Task: estimate the DFT-r2SCAN result for Cd2HgS4Zn [No. 156].
Answer: electron effective mass m* 0.13 m_e

Task: estimate the DFT-r2SCAN result for STeZn2 [No. 160].
Answer: volume 23.9 A^3/atom

Q: What does DFT-HSE06 give for LaNaSe4Sr2 [No. 10] (remark: without LO-TO splitting)?
A: The highest phonon wavenumber at q = 0 (without LO–TO splitting) is 179 cm⁻¹.

Q: What does CHGNet 0.3.0 (machine-learned potential) give for Hg2STe [No. 115] (under biaxial strain of +2% in the (001) plane)?
A: The volume is 31.7 A^3/atom.

Q: What does DFT-HSE06 give for CdCu2GeS2Se2 [No. 1]?
A: The E_form is -0.49 eV/atom.

Task: estimate the DFT-r2SCAN result for IrMo3 [No. 223] (-2% [111] uniaxial strain).
Answer: lowest zone-centre optic mode frequency (negative when imaginary) 84.77 cm⁻¹

Q: What does MACE-MPA-0+D3(BJ) (machine-learned potential) give for Br5ILi2Te [No. 8]?
A: The Voigt–Reuss–Hill shear modulus is 9.79 GPa, the E_VRH is 24.49 GPa, the largest normal-mode wavenumber at the simulation cell's Brillouin-zone center is 283.7 cm⁻¹, the energy relative to the composition-weighted average of Li2TeI6 and Li2TeBr6 in their P-31m forms is 0.671 meV atom⁻¹ and the polycrystalline Poisson's ratio ν (Hill average) is 0.251.

Task: estimate the DFT (LDA) result for ILa3O4 [No. 123] (in the unit cell of La3O4At).
Answer: calculated band gap 2.75 eV

Q: What does DFT-r2SCAN give for ScPt2Ga [I-4m2]?
A: The DOS near EF (about ±0.2 eV) is 0.315 states/eV per atom, the average Fermi velocity is 6.728 10⁵ m/s, the orientationally averaged unscreened plasma frequency is 5.002 eV, the in-plane Drude plasma frequency is 5.357 eV, the Drude plasma frequency for light polarized along c is 4.203 eV and the ⟨ρλ⟩ (orientational average) is 14.30 10⁻¹⁶ Ω m².

Task: estimate the DFT-PBEsol result for HfNbPd [No. 129] (in the unit cell of HfNbAg).
Answer: phonon-limited basal-plane resistivity at 300 K 27.04 μΩ·cm, e-ph resistivity at 300 K (I ∥ c) 28.84 μΩ·cm, electron-phonon coupling parameter 0.419 and electron mean free path (EMFP) at 300 K 4.984 nm

Task: estimate the r²SCAN+D3(BJ) result for As4SSe2 [No. 166] (external pressure of 1.5 GPa).
Answer: calculated band gap 0.00 eV

Q: What does DFT-r2SCAN give for Ag2KSbSe4 [No. 121] ((100)-plane biaxial strain: +1%, cell clamped out of plane)?
A: The total energy per atom referenced to zero strain is 1.028 meV atom⁻¹ and the ⟨σ∥⟩ (tension positive) is 0.588 GPa.

Task: estimate the DFT-PBEsol result for B2Ga2P3Sb [No. 160].
Answer: calculated Eg^dir 0.546 eV

Q: What does DFT-r2SCAN give for Ti3Mn [Immm] (remark: without LO-TO splitting)?
A: The highest phonon wavenumber at q = 0 (without LO–TO splitting) is 282 cm⁻¹.

Task: estimate the DFT-HSE06 result for Au2InSbSn2 [No. 115].
Answer: DOS near EF (about ±0.2 eV) 0.370 states/eV per atom

Q: What does DFT-PBEsol give for Li2O [Pnma] (+1% uniaxial strain along [010], other dimensions held) (remark: without LO-TO splitting)?
A: The highest phonon wavenumber at q = 0 (without LO–TO splitting) is 662 cm⁻¹.
Measurements on unstrained Li2O (antifluorite, Fm-3m) find a highest zone-centre phonon of 520 cm⁻¹ (powder, Raman spectroscopy).